DFT results

With r2SCAN+rVV10, we obtain for ordered Hf0.75Ti0.25O2 (space group P-4m2, #115) (at the lattice parameters of Hf3ZrO8) a calculated band gap of 2.5 eV. Measurements on CoGe (P213) at ambient pressure find a band gap of 0 eV (metallic, no gap). With HSE03, we obtain for FeSi-type CoGe (pressurized to 5 GPa) a calculated band gap of 0.0 eV. Experiment gives Ga0.75Al0.25As (alloy, F-43m) a band gap of 1.81 eV (film, 300 K, direct, reflectivity). Calculations on ordered Ga0.75Al0.25As (space group Pmm2, #25) ((100) in-plane biaxial strain of +1%) with MS2 yield a calculated band gap of 1.1 eV. Calculations on BeZn3S4 (space group P3m1) (+1% biaxial strain in the (11-20) plane) with PBE0@PBE yield a calculated band gap of 4.4 eV. With HSE06@PBE, we obtain for Cd2 Te3 Zn1 (space group I-4m2, #119) (uniaxial [001] strain of -3%) a calculated band gap of 1.6 eV. Experimentally, unstrained P2 W1 (Cmc21) has a band gap of 0 eV (a metal, no gap). Calculations on P2 W1 (space group C2/m, #12) (uniaxial [001] strain of -2.4%) with SCAN yield a calculated band gap of 0.0 eV. Calculations on orthorhombic Ba2SiO4 (space group Pnma, #62) with DFT (PBE) yield a calculated band gap of 4.9 eV. Calculations on KLaSn2O6 (space group P4/mmm) with PBE0 yield a calculated band gap of 3.9 eV. With revTPSS, we obtain for Ag1 B4 C4 In1 (space group P2/m, #10) a calculated band gap of 0.0 eV. Calculations on La1 Na1 O6 Pb2 (space group I-42m, #121) with BLYP yield a calculated band gap of 0.0 eV. With vdW-DF, we obtain for Bi2 In2 Li3 (space group C2/m, #12) a calculated band gap of 0.0 eV. Calculations on AuAg2In2 (space group Aea2) (at 4 GPa) with DFT (PBE) yield a calculated band gap of 0.0 eV. Calculations on Ca1 Ga2 P2 (space group P6_3/mmc, #194) (pressurized to 3 GPa) with HSE06@PBE yield a calculated band gap of 0.8 eV. Measurements on unstrained ZnS (4H, P63mc) find a band gap of 3.85 eV. Calculations on 4H-ZnS ((0001) in-plane biaxial strain of +1.2%) with DFT (PBE) yield a calculated band gap of 2.0 eV. With DFT (PBEsol), we obtain for NaTlO (space group P63mc) (+1% biaxial strain in the (0001) plane) a calculated band gap of 0.9 eV. With r2SCAN meta-GGA, we obtain for Hf1 Nb2 O8 Zr1 (space group P-4m2, #115) a calculated band gap of 0.0 eV. Measurements on unstrained SiC (F-43m) find a band gap of 2.42 eV (2 K). With GW (G₀W₀@PBE), we obtain for 3C-SiC (space group F-43m, #216) (uniaxial [001] strain of -1.2%) a calculated band gap of 2.0 eV. Calculations on Cu3Co (space group Fm-3m) with DFT (PBEsol) (remark: not the ground state) yield a calculated band gap of 0.0 eV. Calculations on Hf1 N4 Si2 (space group P2_1/m, #11) (at the lattice parameters of GeSi2N4) with GFN1-xTB (tight binding) yield a calculated band gap of 1.2 eV. Calculations on La1 Nb2 O8 Sc1 (space group C2, #5) (at the lattice parameters of LaYNb2O8) with r2SCAN meta-GGA yield a calculated band gap of 3.7 eV. As measured, Te1 Zn1 (F-43m) has a band gap of 2.39 eV (2 K). Calculations on Te1 Zn1 with GW (G₀W₀@PBE) yield a calculated band gap of 2.0 eV. Calculations on CaIrO3-type NaMgF3 (relaxed from Cmcm) with DFT-LDA yield a calculated band gap of 6.6 eV. Measurements on S (Fddd) find a band gap of 2.5 eV. With GW (G₀W₀@PBE), we obtain for S (space group P3121) a calculated band gap of 3.1 eV. Calculations on Nb1 Se4 V1 (space group P-6m2, #187) with DFT (PBE) yield a calculated band gap of 0.0 eV. Calculations on Li2 Mg1 Pb1 (space group P6_3/mmc, #194) ((10-10) biaxial strain, ε_∥ = +2.4%, ε_⊥ = 0) with r2SCAN meta-GGA yield a calculated band gap of 0.0 eV. Calculations on a sheet of Re2S3Se with DFT (PBE) yield a calculated band gap of 0.0 eV. When PbSeO3 (P21/m) is measured, the band gap is 3.17 eV. Calculations on PbSeO3 (space group P21/m) with DFT-LDA yield a calculated band gap of 2.7 eV. Calculations on rhombohedral perovskite BiAlO3 ((0001) in-plane biaxial strain of -1%) with r2SCAN meta-GGA yield a calculated band gap of 3.4 eV. Experiment gives unstrained AgAlO2 (β, cristobalite type) a band gap of 2.83 eV. Calculations on 2H-AgAlO2 ((0001) in-plane biaxial strain of +3%) with PBE0@PBE yield a calculated band gap of 3.6 eV. Calculations on O1 S1 Ti1 (space group F-43m, #216) with HSE06 hybrid DFT yield a calculated band gap of 1.0 eV. With WC, we obtain for Mo1 Pd1 Te4 (space group P-3m1, #164) a calculated band gap of 0.0 eV. In the lab, SnO (P4/nmm) shows a band gap of 0.7 eV. With HSE06@PBE, we obtain for SnO (space group Pmn21) a calculated band gap of 2.0 eV.